Calculated properties

With PBEsol, we obtain for YSc3Pd8Cu4 (Immm) a N(E) within ~0.4 eV of EF of 0.326 states/eV per atom and a ΔE_mix vs. I4/mmm ScPd2Cu and I4/mmm YPd2Cu of 4.580 meV atom⁻¹.
Calculations on the (11-20) surface of SrRuFeO6 (P312) (5.0 Å film) with r2SCAN yield a CBM depth below vacuum of 5.21 eV.
Calculations on the (100) surface of CaCo2Si2 (I4/mmm) (5.8 Å film) with HSEsol yield a WF of 4.05 eV.
With r2SCAN, we obtain for the point defect Mo_V (next to 4 Al and 8 V) in V5Al3 (C2/m) (1 out of 20) a lattice constant a of 5.208 Å, a length of lattice vector b of 5.208 Å, a c-axis length of 8.645 Å, an average of the 12 shortest interatomic distances from the doping site of 2.739 Å and a ΔV/V (per-atom volumes) of 0.487 %.
With mBEEF, we obtain for KHSeO3 (P-1) a theoretical widest band gap in the vicinity of the Fermi level of 4.988 eV and a theoretical energy gap between occupied and unoccupied states of 4.988 eV.
With WC, we obtain for B2 RhGa a N(E) within ~0.2 eV of EF of 0.416 states/eV per atom and a mean magnitude of the group velocity on the Fermi surface of 4.532 10⁵ m/s.
Calculations on Ge substituting for O (site 3 of 8) in Cu2Nb8O21 (C2/m) (1 in 21) with HSE06 yield a theoretical widest band gap in the vicinity of the Fermi level of 1.290 eV and a theoretical energy gap between occupied and unoccupied states of 1.290 eV. As measured, undoped Cu2Nb8O21 (C2/m) has a band gap of 1.65 eV (powder, UV-vis diffuse reflectance).
Calculations on NaLiMnBr2Cl2 (Pm) with r²SCANh (remark: doubtful: it includes the strain energy of another functional's geometry) yield a ΔE_mix vs. Pmm2 Li2MnBr2Cl2 and Pmm2 Na2MnBr2Cl2 of -1.662 meV atom⁻¹.
With PBEsol, we obtain for a neutral S vacancy (site 1 of 2) in a sheet of Sb2SSeTe (20-atom cell, from the pure elements) a defect formation energy of 1.68 eV.
With HISS+SOC, we obtain for a sheet of Ga2TeS (P63mc) (2 layers) a theoretical minimum direct energy gap of 1.196 eV.
Calculations on the (110) surface of HfNb2Mo8 (C2/m) (9.3 Å film) with MACE-MPA-0 (machine-learned potential) yield a specific surface energy of 2.96 J m-2.
With PBEsol, we obtain for SrPb2Se3 (Immm) a me* of 0.20 m_e.
With HSE06, we obtain for ordered ZrTa0.5Nb1.5N3 (Pm) a N(E) within ~0.4 eV of EF of 0.260 states/eV per atom.
Calculations on the neutral point defect Mn_S in MnS2O6F2 (P-3) (relative to the pure elements, supercell of 33 atoms) with r²SCAN+rVV10 (remark: doubtful) yield a defect formation energy of 0.60 eV.
With PET-OMAD-S (machine-learned potential), we obtain for HfSi2 (P6222) a cell volume per atom of 15.8 Å3/atom. Experimentally, HfSi2 (Cmcm) has a volume of 16.23 Å³/atom (diffraction).
With r2SCAN, we obtain for the point defect Te_As in ordered AlP0.5As0.5 (P-4m2) (12.5% Te doping) a lattice constant a of 3.965 Å, a c-axis length of 11.14 Å, an average of the 4 shortest interatomic distances from the doping site of 2.687 Å and a ΔV/V (per-atom volumes) of 1.199 %.